Formula  Symmetry  Theory  Calculated bandgap [eV]  observed
HfAl3Si  Cm  r2SCAN meta-GGA  0.00  -
In2TeS5  P-1  HSE06+D3  2.04  -
LiMoN2  P63/mmc  r2SCAN meta-GGA  0.00  -
cubic SrF2  Fm-3m  HSE06 hybrid DFT  9.02  -
CuNbO3  R3c  r2SCAN+U+rVV10  1.44  CuNbO3 (C2/m): optical gap 2.0 eV (at an unstated temperature)
As2Te3  Cmc2_1  HSE06 hybrid DFT  1.53  As2Te3 (amorphous): optical gap 0.83 eV (300 K, liquid quenched)
Nb2MnH2  P-3  r2SCAN+rVV10  0.00  -
Cu5MoO4  P2_1/c  r2SCAN meta-GGA  0.00  -